Ta2TiW3 (Cmmm) by MACE-MPA-0 (machine-learned potential) (remark: without LO-TO splitting) -> highest Γ-point phonon frequency 209 cm^-1
CsAsSTe (R3m) by PBEsol (remark: without LO-TO splitting) -> highest Γ-point phonon frequency 235 cm^-1
TiNb2CN2 (P3m1) by r2SCAN (remark: without LO-TO splitting) -> highest Γ-point phonon frequency 636 cm^-1
Ti5MoCo4 (P4/mmm) by MACE-MPA-0 (machine-learned potential) (remark: without LO-TO splitting) -> highest Γ-point phonon frequency 313 cm^-1
GaBP2 (R3m), +2% biaxial strain in the (0001) plane by PBEsol (remark: without LO-TO splitting) -> highest Γ-point phonon frequency 720 cm^-1
VPdGe (P-62m) by PBEsol (remark: not the ground state; without LO-TO splitting) -> highest Γ-point phonon frequency 279 cm^-1
Ga5Sc3N8 (P3m1) by PBEsol (remark: without LO-TO splitting) -> highest Γ-point phonon frequency 716 cm^-1
V2Ru3Ir3 (P-6m2) by PET-MAD-S 1.6 (machine-learned potential) (remark: without LO-TO splitting) -> highest Γ-point phonon frequency 252 cm^-1
AgAuCuSbTe4 (P222), lattice fixed to that of AgAuCuVTe4 by PET-MAD-S 1.6 (machine-learned potential) (remark: without LO-TO splitting) -> highest Γ-point phonon frequency 154 cm^-1
Ti2RuZn (P4/mmm), [001] axis strained uniaxially by -2% by PET-OMAD-S (machine-learned potential) (remark: without LO-TO splitting) -> highest Γ-point phonon frequency 295 cm^-1
In5GaAs2Bi4 (C2) by r2SCAN (remark: without LO-TO splitting) -> highest Γ-point phonon frequency 204 cm^-1
Rb2SrCd2S4 (C2/m), (001) plane strained biaxially by +1% by r2SCAN (remark: without LO-TO splitting) -> highest Γ-point phonon frequency 292 cm^-1
W2N (P63/mmc), +4.5% biaxial strain in (10-10), no Poisson relaxation by HSE06 (remark: without LO-TO splitting) -> highest Γ-point phonon frequency 487 cm^-1
Cd5ZnSSe5 (R3), (0001) plane strained biaxially by -1% by PET-OMAD-S (machine-learned potential) (remark: without LO-TO splitting) -> highest Γ-point phonon frequency 276 cm^-1
CoNiCuAl2 (P3m1), +3% shear strain between [0001] and [1-100] by PBEsol (remark: without LO-TO splitting) -> highest Γ-point phonon frequency 412 cm^-1
Ni4SnSiO8 (F-43m), under 4 GPa by HSE06 (remark: without LO-TO splitting) -> highest Γ-point phonon frequency 810 cm^-1
Fr2AuCl5 (P4/mmm) by HSE06 (remark: doubtful: it relaxed to a cell whose proportions differ from the given one's by over 8%; without LO-TO splitting) -> highest Γ-point phonon frequency 332 cm^-1
BP (P-6m2) by r2SCAN+rVV10 (remark: without LO-TO splitting) -> highest Γ-point phonon frequency 987 cm^-1 [expt.: BP (zinc blende, F-43m): highest zone-centre phonon 794 cm⁻¹ (300 K, Raman scattering)]
WC-type MoN, sheared by +3.6% between the [11-20] and [0001] axes by HSE06 (remark: without LO-TO splitting) -> highest Γ-point phonon frequency 561 cm^-1
MgFeF6 (R-3), +2.4% biaxial strain in (0001), no Poisson relaxation by PBEsol (remark: without LO-TO splitting) -> highest Γ-point phonon frequency 616 cm^-1
AlSb (F-43m) by r2SCAN (remark: without LO-TO splitting) -> highest Γ-point phonon frequency 316 cm^-1 [expt.: highest zone-centre phonon 319 cm⁻¹ (infrared reststrahlen reflectivity)]
Cu3Au-type TaIr3, under 4 GPa by HISS (remark: without LO-TO splitting) -> highest Γ-point phonon frequency 204 cm^-1
Ca2Ag3Au (R-3m) by HSE06 (remark: without LO-TO splitting) -> highest Γ-point phonon frequency 181 cm^-1
SiGe2 (P-3m1) by r2SCAN (remark: without LO-TO splitting) -> highest Γ-point phonon frequency 471 cm^-1